tetragonal Ti5Mn4Fe intermetallic (P4/mmm), (101) surface plane, thickness t = 11.5 Å / PBEsol / surface energy 2.73 J m⁻²
GaAl3N2P2 (Cm), (010) surface, 5.2 Å film / r2SCAN / surface energy 0.78 J m⁻²
tetragonal La4AgAl intermetallic (P4/mmm), point defect Ag_{La} (q = 0) (next to 4 Ag, 1 Al and 9 La), simulation box of 24 atoms / BEEF-vdW / density of states within about 0.4 eV of the Fermi energy 1.162 states/eV per atom
CsCl-type RuSi (Pm-3m), Cr substituting for Ru, 1 in 16 / LAK (remark: doubtful) / density of states within about 0.4 eV of the Fermi energy 0.236 states/eV per atom
MnAu12Cu3 (P4/mmm), neutral Au-on-Cu antisite (site 2 of 2), 32-atom cell / r2SCAN / mean outward relaxation of the nearest neighbours around the defect 0.042 Å / maximum host-atom displacement Δr_max 0.068 Å
tetragonal barium niobium oxide BaNb7O9 (P4/mmm), point defect C_{O} (site 3 of 4), 5.56% C doping / HSE06 / density of states within about 0.4 eV of the Fermi energy 0.141 states/eV per atom
monoclinic Ga6P5Sb (Cm) / PBEsol / cell volume per atom 21.4 Å³ per atom
monoclinic MnFe2Pt8 intermetallic (C2/m), (100) surface plane, thickness t = 13.3 Å / r2SCAN+rVV10 / density of states within about 0.2 eV of the Fermi energy 0.719 states/eV per atom / spin polarisation in the vicinity of the Fermi level -27.16 % / largest on-site spin moment 4.134 μB
tetragonal cesium rubidium titanium fluoride Cs2RbTiF6 (I4/m), point defect O_{F} (6-fold site), site fraction 1/18 / r2SCAN / cell spin magnetic moment 2 μB / largest on-site spin moment 0.752 μB
3R-copper(I) aluminate, point defect Ag_{Cu}, site fraction 1/16 / r2SCAN+rVV10 / calculated largest gap near EF 2.183 eV / calculated occupied-unoccupied gap 2.183 eV
Rb2TeAt6 (I4/m) / HSEsol / calculated minimum direct energy gap 1.852 eV
rhombohedral magnesium titanium oxide MgTi3O6 (R-3), (11-20) surface plane, thickness t = 10.3 Å / HISS / conduction band minimum below the vacuum level 3.34 eV
tetragonal Pd3NiCu2 intermetallic (P4/mmm), (110) surface plane, thickness t = 6.2 Å / HSE06 (remark: doubtful: it includes the strain energy of another functional's geometry) / surface energy 1.18 J m⁻²
Ba3Nb4O12 (Im-3m), neutral Ba-on-Nb antisite, 38-atom cell, from the pure elements / r2SCAN / energy of formation 0.30 eV
Zr5Ti2N7 (I4/mmm) / HSE06 / elastic stiffness constant C33 554.7 GPa / elastic stiffness constant C44 141.0 GPa / Poisson's ratio (Voigt–Reuss–Hill average) 0.241
LuBiO4 (P2/c), (001) surface, 8.1 Å film / HSE06 / IP 8.47 eV
trigonal ZrNb2CN2 (P-3m1), (10-10) surface plane, thickness t = 8.2 Å / HSE06 / calculated electronic band gap 0.00 eV
MgGeN2 (I-42d), (110) surface, 6.6 Å film / revTPSS / calculated electronic band gap 1.88 eV [expt.: MgGeN2 (Pna21): band gap = 4.28 eV (film, optical transmittance)]
orthorhombic tungsten silicide W2Si (Fddd) / r2SCAN / unit-cell parameter a 4.861 Å / cell parameter along the b axis 8.452 Å / cell length c 16.83 Å / density 15.21 g/cm³ / nearest-neighbor distance averaged over all atoms 2.504 Å / shortest interatomic distance d_min 2.438 Å
rhombohedral Rh3In4 intermetallic (R-3m), point defect V_{Rh} (q = 0) (14-fold site), simulation box of 28 atoms / PBEsol / density of states within about 0.4 eV of the Fermi energy 0.482 states/eV per atom
triclinic Ge3Si5C6 (P1), point defect B_{C} (site 6 of 6), site fraction 1/12 / MACE-MPA-0 (machine-learned potential) / substitution energy -0.10 eV
FeIrRhPd (P4mm), neutral Fe vacancy, 32-atom cell / r2SCAN / density of states within about 0.4 eV of the Fermi energy 0.977 states/eV per atom / spin polarisation in the vicinity of the Fermi level 1.72 % / cell spin magnetic moment 3.821 μB / largest on-site spin moment 3.272 μB
BaSb2Ga2O7 (R32) / PBE0 / calculated electronic band gap 5.12 eV
orthorhombic tantalum niobium molybdenum phosphide TaNbMoP3 (Amm2) / PET-MAD-S 1.6 (machine-learned potential) (remark: without LO-TO splitting) / ω_max(Γ) 384 cm^-1